Computed values

Q: What does PBE+U give for CuScW2O8 [P2]?
A: The calculated band gap is 1.27 eV.

Task: estimate the PBE+U result for VF2 [P42/mnm, #136] ((001) in-plane biaxial strain of +0.5%).
Answer: lowest optical phonon at the zone centre (negative if imaginary) 60.01 cm⁻¹

Q: What does PBE give for W2SO9 [P4/mmm, #123]?
A: The volume is 13.1 Å³ per atom.

Q: What does revPBE give for zircon-type CeVO4?
A: The largest spin moment on one atom is 0.728 μB.

Task: estimate the PET-OMat-S (machine-learned potential) result for TaNbCN [R3m] (+1% biaxial strain in the (10-10) plane).
Answer: volume 11.4 Å³ per atom

Q: What does r2SCAN+rVV10 give for PbSi4Ge5 [I-4m2, #119] (remark: doubtful: it includes the strain energy of another functional's geometry)?
A: The formation energy is 0.11 eV per atom.

Q: What does PBEsol give for TiTaC2 [Pmmn] (remark: without LO-TO splitting)?
A: The highest zone-center phonon frequency is 672 cm⁻¹.

Task: estimate the PBE result for In2AlP2As [I-4m2, #119].
Answer: hole mass (harmonic mean over directions) 0.147 m_e, shear modulus (Hill average) 32.68 GPa, Young's modulus (Hill average) 83.67 GPa, elastic constant C11 115.3 GPa and elastic constant C12 27.75 GPa

Task: estimate the LDA (VWN) result for AgCuCoSn [F-43m, #216] (under 10 GPa) (remark: doubtful).
Answer: spin polarisation near the Fermi level -13.08 % and largest spin moment on one atom 0.246 μB

In experiments on ZrO2 (tetragonal, P42/nmc), the smallest direct gap is 5.87 eV (film, nanostructure, 5 nm layers in Al2O3 nanolaminate, Al2O3 absorption subtracted, optical transmission and reflection).
Q: What does B3LYP give for ZrO2 [P42/nmc, #137] ((110) in-plane biaxial strain of -3%)?
A: The calculated smallest direct gap is 5.866 eV.

Task: estimate the LDA result for WMoO6 [P21/m] (at 8 GPa).
Answer: volume 13.1 Å³ per atom

Task: estimate the PW91 result for Sr2GaNbO6 [P4/mmm, #123] (shear strain of +2.4% between the [100] and [001] directions).
Answer: energy relative to the unstrained cell 1.959 meV/atom and shear stress 2.009 GPa

Task: estimate the GFN1-xTB (tight binding) result for TaSi5C4Ge2 [P3m1, #156].
Answer: volume 14.6 Å³ per atom

Experimentally, ScN (Fm-3m) has a static permittivity of 29.5 (film, spectroscopic ellipsometry).
Q: What does PBEsol give for layered hexagonal ScN (remark: doubtful)?
A: The static dielectric constant is 34.6.

Task: estimate the PBEsol result for In2Al3NP4 [Cm, #8] ((010) in-plane biaxial strain of +1%).
Answer: mean electron effective mass 0.14 electron masses

Q: What does PET-OMAD-S+D3(BJ) (machine-learned potential) give for Al2NP [P3m1] (at 5 GPa)?
A: The volume is 14.0 Å³ per atom.

Q: What does r2SCANh give for Cs2RbInF6 [Fm-3m, #225] (uniaxial [111] strain of -4.5%)?
A: The calculated smallest direct gap is 7.663 eV.

Q: What does vdW-DF-cx give for CaZnTe2 [R-3m, #166] (remark: without LO-TO splitting)?
A: The highest zone-center phonon frequency is 203 cm⁻¹.

Q: What does EAM (force field) give for fluorite-type Al2Cu [Fm-3m, #225]?
A: The elastic constant C11 is 121.6 GPa, the elastic constant C12 is 83.69 GPa and the elastic constant C44 is -6.82 GPa.

Task: estimate the PBEsol result for Sn4S5Se3 [Cm, #8] ((100) in-plane biaxial strain of -4.5%).
Answer: longest distance from S to its first shell of neighbours 2.619 Å and strain normal to the (100) plane 3.725 %

Task: estimate the r2SCAN result for Mn2CuAl [Pmmm, #47] (remark: doubtful: it includes the strain energy of another functional's geometry).
Answer: formation energy -0.11 eV per atom

Task: estimate the LDA result for Th2N2Se [I4/mmm, #139].
Answer: lowest optical phonon at the zone centre (negative if imaginary) 66.59 cm⁻¹, mean electronic relative permittivity 9.210, long-wavelength refractive index (mean over directions) 3.035 and birefringence (extraordinary less ordinary index) -0.230

Q: What does HSE06 give for GeTi3O8 [C222, #21] (lattice parameters set to HfTi3O8 values)?
A: The calculated smallest direct gap is 3.956 eV.

Q: What does PBE give for GeSn2N4 [I-42d, #122]?
A: The lattice constant a is 7.387 Å, the lattice constant c is 7.109 Å, the density is 6.268 g/cm³, the mean distance to the nearest neighbour is 1.931 Å, the shortest distance from Sn to its first shell of neighbours is 2.074 Å and the longest distance from Sn to its first shell of neighbours is 2.082 Å.